Simulation summary

Compound  Space group  System  observed  Method  Result
B1 zirconium nitride  -  under an applied pressure of 5 GPa  ZrN (Fm-3m) at ambient pressure: volume 11.99 Å³/atom (diffraction)  optB88-vdW  volume per atom 11.9 A^3/atom
L12 LaPd₃  -  -  -  DFT-PBEsol  average Fermi velocity 7.282 10⁵ m/s; isotropically averaged Drude plasma energy 4.583 eV; ρ_0λ averaged over transport directions 18.62 10⁻¹⁶ Ω m²
titanium orthosilicate  I4̄m2  -  -  rigid-ion Morse (force field)  bulk elastic modulus 108 GPa
CoAgAl₃ intermetallic  P3m1  -  -  PET-OMat-S (machine-learned potential)  C44 63.95 GPa; Voigt-Reuss-Hill Poisson ratio ν_VRH 0.266; polycrystalline longitudinal sound velocity 6.039 km/s; S-wave velocity of the polycrystalline material 3.411 km/s; Debye temperature (elastic) 452.1 K